First-principles data

Pb2NiF6 (space group I4/mmm)
functional: r²SCAN+U
average volume per atom: 14 A^3/atom

Ba4CuGaSi2 (space group Amm2)
functional: r²SCAN+rVV10
average volume per atom: 32 A^3/atom

CaPaGe3 (space group Immm)
functional: r²SCAN
average volume per atom: 22 A^3/atom

Ir4Cd2B3 (space group Amm2)
functional: r²SCAN+rVV10
average volume per atom: 13 A^3/atom

BaCaO2 (space group P6_3mc)
functional: r²SCAN
average volume per atom: 20 A^3/atom

Sr2Sm8S9F10 (space group I-4m2)
functional: r²SCAN
average volume per atom: 18 A^3/atom

Na2Pb2S3 (space group I2_13)
functional: r²SCAN
average volume per atom: 25 A^3/atom

FeNiP (space group P-62m)
functional: r²SCAN
average volume per atom: 11 A^3/atom

CuIn5S8 (space group F-43m)
functional: r²SCAN+rVV10
average volume per atom: 22 A^3/atom

SrNI (space group C2/m)
functional: vdW-DF-cx
average volume per atom: 28 A^3/atom

Sc2Ru (space group I4/mcm), no spin
functional: GGA-PBE
average volume per atom: 20 A^3/atom

NaCaAs (space group P4/nmm)
functional: r²SCAN+rVV10
average volume per atom: 30 A^3/atom

In2ZrBr6 (space group P4/mnc)
functional: r²SCAN+rVV10
average volume per atom: 31 A^3/atom

IrGaSn (space group P4/nmm)
functional: r²SCAN
average volume per atom: 19 A^3/atom

K4Pt2B (space group I4/mmm)
functional: r²SCAN
average volume per atom: 42 A^3/atom

PbV2O7 (space group R-3)
functional: r²SCAN+rVV10
average volume per atom: 17 A^3/atom

LaGeI (space group R-3m)
functional: r²SCAN+rVV10
average volume per atom: 33 A^3/atom

In2Hf4N3 (space group P-3m1)
functional: r²SCAN
average volume per atom: 15 A^3/atom

AgMgF4 (space group P2/m)
functional: r²SCAN
average volume per atom: 13 A^3/atom

ScInP2S6 (space group P2_1)
functional: HSE06+D3
average volume per atom: 21 A^3/atom

NaLiAgTaS4 (space group I222)
functional: r²SCAN+rVV10
average volume per atom: 21 A^3/atom

Zn3(PO4)2 (space group P-1)
functional: GGA-PBEsol
average volume per atom: 11 A^3/atom
observed: Zn3(PO4)2 (C2/c): volume = 12.80 Å³/atom (diffraction)

MgHf2ZrN4 (space group I4/mmm)
functional: r²SCAN
average volume per atom: 11 A^3/atom

Re2Pd2Ag (space group I4/mmm)
functional: r²SCAN
average volume per atom: 15 A^3/atom